Calculated properties

With revTPSS, we obtain for Pb₃(B₃O₇)(NO₃) (Pnma, no. 62) a cell volume per atom of 13.9 Å^3/atom. As measured, it has a volume of 13.46 Å³/atom (293 K, diffraction).
Calculations on inverse Heusler Fe₂CoGa with optB86b-vdW yield a unit-cell edge length a of 5.679 Å.
With hybrid DFT (HSE06), we obtain for iron trigallide (P4₂/mnm, no. 136) a calculated energy gap of 0.93 eV.
With DFT-PBE, we obtain for beta-Ag2Te (P21/c) a cell volume per atom of 23.5 Å^3/atom. Measurements on it find a volume of 22.56 Å³/atom (297 K, diffraction).
With r²SCAN+rVV10 with independent particles and HSE06's gap, we obtain for wurtzite cadmium selenide (at the r2SCAN+rVV10 geometry) (remark: at long wavelengths) a RI of 2.47 and a birefringence of 0.00955. Experimentally, it has a refractive index of 2.5 (single crystal, at 10000 nm) and a size of the birefringence of 0.0195 (single crystal, at 2600 nm).
With DFT (r2SCAN), we obtain for chromium tetraphosphide (C2/c, no. 15) an E_form of -0.32 eV per atom.
With optB88-vdW, we obtain for GdFeO3 (Pnma) (remark: without LO-TO splitting) a top zone-centre optical mode of 551 cm^-1. When it is measured, the highest zone-centre phonon is 640.5 cm⁻¹ (powder, 80 K, Raman).
Calculations on garnet-type Co₃Al₂Si₃O₁₂ with PBE0 yield an incompressibility of 182 GPa.
With revTPSS, we obtain for Nd₁₀OSe₁₄ (I4₁/acd, no. 142) a unit-cell edge length a of 15.656 Å and a cell length c of 20.642 Å. In the lab, it shows a = 15.598, c = 20.629 Å (293 K, diffraction).
With r²SCAN+D4, we obtain for full-Heusler Ru₂VSi an E_form of -0.66 eV per atom.
With vdW-DF-cx, we obtain for thorium(IV) nitride (R-3m, no. 166) an E_form of -1.75 eV per atom. As measured, Th3N4 (R-3m) has a formation enthalpy of -309 kcal/mol (298 K).
Calculations on niobium pentaiodide (P-1, no. 2) (at the r2SCAN+rVV10 geometry) with G₀W₀@r²SCAN, plus r²SCAN's shift by spin-orbit coupling yield a calculated minimum vertical gap between the valence and conduction bands of 1.36 eV.
With B3LYP, we obtain for cubic double perovskite barium zinc tungstate a unit-cell edge length a of 8.214 Å. In experiments on it, a = 8.118 Å (powder XRD).
Calculations on β-palladium hydride with r²SCAN+D3 yield a polycrystalline shear modulus G of 43.2 GPa, an E (polycrystalline average) of 121 GPa, an aggregate Poisson's ratio of 0.397, a single-crystal elastic constant C11 of 226 GPa, a single-crystal elastic constant C12 of 182 GPa and a single-crystal elastic constant C13 of 182 GPa.
With hybrid DFT (HSE06), we obtain for copper oxysulfate (C2/m, no. 12) a m_spin(Cu) of 0.75 μB. Measurements on it find an ordered moment of 0.86 μB (monoclinic dolerophanite, for Cu, 1.5 K, neutron powder diffraction).
With r²SCAN+D3, we obtain for wurtzite-derived Zn₂PN₃ a unit-cell edge length a of 9.294 Å, a unit-cell edge length b of 5.427 Å and a cell length c of 4.913 Å. In experiments on it, a = 9.418, b = 5.44, c = 4.948 Å (powder X-ray diffraction, on the paper's own axes).
Calculations on K₂CuGa₃Se₆ (C2/c, no. 15) with MS2 yield an E_form of -0.83 eV per atom.
With hybrid DFT (HSE06), we obtain for BiCdO2Cl (P21/m) a calculated minimum vertical gap between the valence and conduction bands of 4.30 eV.
With r²SCAN+D3, we obtain for alpha-copper(I) thiocyanate a cell volume per atom of 15.8 Å^3/atom. As measured, it has a volume of 16.53 Å³/atom (diffraction).
With revPBE, we obtain for C15 LaPt₂ a unit-cell edge length a of 7.903 Å. Experiment gives LaPt2 (Fd-3m) a = 7.781 Å (diffraction).
With vdW-DF3-opt2, we obtain for B20 iron monosilicide a cell volume per atom of 10.9 Å^3/atom.
With B3LYP, we obtain for α-sodium metavanadate a calculated minimum vertical gap between the valence and conduction bands of 5.23 eV. In experiments on NaVO3 (C2/c), the band gap is 3.1 eV (powder, 295 K, diffuse reflectance).
With r²SCANh, we obtain for EuZn₂P₂ (P-3m1, no. 164) a unit-cell edge length a of 4.067 Å and a cell length c of 6.960 Å. Measurements on it find a = 4.087, c = 7.008 Å (trigonal CaAl2Si2-type, 300 K, powder XRD Rietveld refinement).
Calculations on Tl₃AsS₄ fangite (at the r2SCAN+rVV10 geometry) with CAM-B3LYP yield a calculated minimum vertical gap between the valence and conduction bands of 4.84 eV. Experiment gives it a band gap of 1.8 eV.
Calculations on B2 YIr (Pm-3m) with PET-OMat (a learned potential that was trained on PBE), at its own relaxed structure and not DFT's yield a cell volume per atom of 20.2 Å^3/atom. In experiments on it, the volume is 19.65 Å³/atom (diffraction).
With QSGW, we obtain for Zn2Mo3O8 (P63mc) (on the r2SCAN+U structure) a calculated minimum vertical gap between the valence and conduction bands of 3.51 eV. In experiments on Zn2Mo3O8 (P63mc), the smallest direct gap is 1.9 eV (single crystal, photoelectrochemical photocurrent spectrum).
Calculations on LiIn (Fd-3m) with PBE+D3 yield a single-crystal elastic constant C33 of 43.2 GPa, a single-crystal elastic constant C44 of 32.7 GPa and a single-crystal elastic constant C66 of 32.7 GPa. Experimentally, it has a C44 of 26.66 GPa (single crystal, 293 K, ultrasonic).
With revPBE+D3, we obtain for double perovskite barium magnesium tungstate a unit-cell edge length a of 8.121 Å. Experiment gives it a = 8.112 Å (diffraction).
With vdW-DF-cx, we obtain for BeAlSiO₄(OH) (P2₁/c, no. 14) a calculated minimum vertical gap between the valence and conduction bands of 5.68 eV.
With PET-OMat, harmonic, on a structure that the potential relaxed and DFT didn't, we obtain for xenotime-type scandium phosphate (remark: without LO-TO splitting) a top zone-centre optical mode of 1030 cm^-1.
With hybrid DFT (HSE06), we obtain for CeCo₃B₂ (P6/mmm, no. 191) an E_form of -0.25 eV per atom.
With BLYP, we obtain for BaTe₄O₉ (C2/c, no. 15) an E_form of -1.34 eV per atom.